Computed values

Os<sub>2</sub>Ir (C2/m, monoclinic) by PBEsol → volume 14 Å³ per atom
ordered Mg<sub>0.2</sub>Hg<sub>0.2</sub>Zn<sub>0.6</sub>Te (Imm2, orthorhombic) by HSE06 → volume 31 Å³ per atom
yttrium hexaboride (Pm-3m, cubic), under biaxial strain of +2% in the (110) plane by PBEsol → volume 10 Å³ per atom
Ta<sub>2</sub>Nb<sub>5</sub> (I4/mmm, tetragonal), under biaxial strain of -2% in the (001) plane by r²SCAN → volume 18 Å³ per atom
MgLaNO (Pca2<sub>1</sub>, orthorhombic) by PBEsol → volume 15 Å³ per atom
ordered In<sub>0.5</sub>Al<sub>0.5</sub>N (Pmc2<sub>1</sub>, orthorhombic) by PET-OMAD-S (machine-learned potential) → volume 13 Å³ per atom
BaNiCu<sub>2</sub> (R-3m, rhombohedral) by HISS → volume 21 Å³ per atom
UCo<sub>2</sub>Ni<sub>2</sub>In (Pm, monoclinic) by r2SCAN+rVV10 → volume 14 Å³ per atom
C₁₂H₈Br₂AgN₄ (P1̄) by LDA → volume 11 Å³ per atom
V2GaGe (P63/mmc) by r2SCAN+SOC → volume 16 Å³ per atom
RbPbTe2 (I4/mcm) by PBEsol → volume 36 Å³ per atom
C<sub>6</sub>H<sub>6</sub>F<sub>8</sub>O<sub>6</sub> (C2/c, monoclinic), at a pressure of 4 GPa by rVV10 → volume 9 Å³ per atom [experiment: C6H6F8O6 (C2/c) at ambient pressure: volume = 11.06 Å³/atom (293 K, diffraction)]